Computed values

Crystal & Space group & Case & Method & Remark & Atomic volume [Å3/atom] & expt. \\
\hline
CoFe5 & Amm2 & +2.4% uniaxial strain along [100] & MEAM (force field) & - & 11.8 & - \\
NiAgPd2Al2 & P3m1 & - & PBEsol & - & 13.9 & - \\
AlB2-type YSi2 & - & -2% [0001] uniaxial strain & HSE06 & - & 18.6 & unstrained YSi2 (P6/mmm): volume 17.53 Å³/atom (diffraction) \\
C14H14Cl2N2OZn & #2 & at a pressure of 3 GPa & rVV10 & doubtful: the cell isn't fully relaxed & 9.1 & C14H14Cl2N2OZn (P-1) at ambient pressure: volume 11.29 Å³/atom (293 K, diffraction) \\
Ga4Al3InAs6Bi2 & #8 & - & PET-OMAD-S (machine-learned potential) & - & 25.5 & - \\
Ag3Co4 & #166 & +0.75% [11-20] uniaxial strain & PET-OMat-S (machine-learned potential) & - & 14.0 & - \\
beta-O & #166 & - & r²SCAN+D3(BJ) & doubtful & 18.2 & - \\
Si2CGe & #8 & biaxially strained by +0.75% in the (001) plane & PBEsol & - & 15.1 & - \\
3R-WS2 & R3m & - & HSE06+D3 & - & 18.0 & volume 17.74 Å³/atom (diffraction) \\
MnKSb & #129 & - & SCAN & - & 29.1 & volume 29.00 Å³/atom (diffraction) \\
Ga4AlSb3As2 & #160 & - & r2SCAN & - & 26.6 & - \\
ordered Mo0.25W0.75Te2 & #8 & - & rVV10 & - & 27.0 & - \\
Zn3Cd2S2Se3 & #44 & - & r2SCAN & - & 23.7 & - \\
Ni7Rh & #225 & - & MACE-MPA-0 (machine-learned potential) & - & 11.4 & - \\
YOI & #166 & biaxially strained by -2.4% in the (0001) plane & r²SCAN+D3(BJ) & - & 22.6 & - \\
Sn2Pb7 & #162 & - & PBEsol & - & 29.3 & - \\